DFT results

Mn₂O₅Y (space group Pbam) by DFT (r2SCAN) => shear modulus 92 GPa, Young's modulus 236 GPa
half-Heusler lithium zinc nitride by r2SCAN+rVV10 => shear modulus 97 GPa, Young's modulus 234 GPa
Pb₂MoO₅ (dilead molybdate) (space group C2/m) by DFT (r2SCAN) => shear modulus 16 GPa, Young's modulus 42 GPa
Pb27Ti2IrO33 (space group P1) by r2SCAN+rVV10 => shear modulus 17 GPa, Young's modulus 43 GPa
Cu₂HgSe₂SnTe₂ (space group C2) by DFT (r2SCAN) => shear modulus 21 GPa, Young's modulus 56 GPa
Li3MnNb4O12 (space group P1) by DFT (r2SCAN) => shear modulus 80 GPa, Young's modulus 201 GPa
Hf₂₄MnSi₁₅ (space group Imm2) by DFT (r2SCAN) => shear modulus 103 GPa, Young's modulus 250 GPa
AgCuGeTe₄Zn (space group I-4) by r2SCAN+rVV10 => shear modulus 20 GPa, Young's modulus 54 GPa
AgCu₂Pd₂Y (space group Imm2) by DFT (r2SCAN) => shear modulus 53 GPa, Young's modulus 139 GPa
BiFeSb₁₄Te₂₄ (space group Cm) by r2SCAN+rVV10 => shear modulus 19 GPa, Young's modulus 47 GPa
Ge₂Zr₃ (space group P4/mbm) by DFT (r2SCAN) => shear modulus 86 GPa, Young's modulus 211 GPa
wadeite-type HfO₉Rb₂Si₃ by r2SCAN+rVV10 => shear modulus 49 GPa, Young's modulus 121 GPa
YZrNi8B2 (space group P6/mmm) by DFT (r2SCAN) => shear modulus 87 GPa, Young's modulus 226 GPa
ordered Zr₀.₂₅Ti₀.₇₅N (space group Cmmm) by DFT (PBEsol) => shear modulus 183 GPa, Young's modulus 453 GPa
KN₂W (space group I-42d) by DFT (r2SCAN) => shear modulus 18 GPa, Young's modulus 49 GPa
Hf₅Te (space group C2/m) by DFT (r2SCAN) => shear modulus 53 GPa, Young's modulus 137 GPa
Ca5Al2Sb6 (space group Pbam) by r2SCAN+rVV10 => shear modulus 28 GPa, Young's modulus 69 GPa [expt.: shear modulus = 24.8 GPa (polycrystal, 300 K, ultrasonic sound velocities)]
Pd3As (space group I-4) by DFT (r2SCAN) => shear modulus 24 GPa, Young's modulus 69 GPa
CrO₇SbY₂ (space group Imma) by DFT (r2SCAN) => shear modulus 112 GPa, Young's modulus 281 GPa
LiBeAs (space group P4/nmm) by r2SCAN+rVV10 => shear modulus 39 GPa, Young's modulus 95 GPa
La₂PbTe₄ (space group I-42d) by r2SCAN+rVV10 => shear modulus 23 GPa, Young's modulus 60 GPa
Al₂CuRh (space group Cmme) by DFT (r2SCAN) => shear modulus 102 GPa, Young's modulus 256 GPa
Ca₃Os₄Si₄ (space group I-43m) by DFT (r2SCAN) => shear modulus 62 GPa, Young's modulus 162 GPa
hcp yttrium (space group P6₃/mmc) by DFT (r2SCAN) => shear modulus 28 GPa, Young's modulus 69 GPa [expt.: shear modulus = 25.5 GPa (α), Young's modulus = 64.8 GPa (hcp)]
As₄In₂MgSn (space group I-42m) by DFT (r2SCAN) => shear modulus 27 GPa, Young's modulus 69 GPa
orthorhombic BVO by r2SCAN+rVV10 => shear modulus 40 GPa, Young's modulus 106 GPa
AlIn₂Ti₅ (space group I4/mcm) by r2SCAN+rVV10 => shear modulus 64 GPa, Young's modulus 161 GPa
C₃H₄O₂N₂ (space group C2/c) by r2SCAN+rVV10 => shear modulus 11 GPa, Young's modulus 27 GPa
S₈Sn₄Tl (space group C2/m) by r2SCAN+rVV10 => shear modulus 13 GPa, Young's modulus 34 GPa
AlOY₃ (space group Pm-3m) by r2SCAN+rVV10 => shear modulus 56 GPa, Young's modulus 140 GPa
Al₅Co₆Ta (space group Cmmm) by DFT (r2SCAN) => shear modulus 118 GPa, Young's modulus 292 GPa
BaNb₂O₁₁P₂ (space group R-3m) by DFT (r2SCAN) => shear modulus 53 GPa, Young's modulus 131 GPa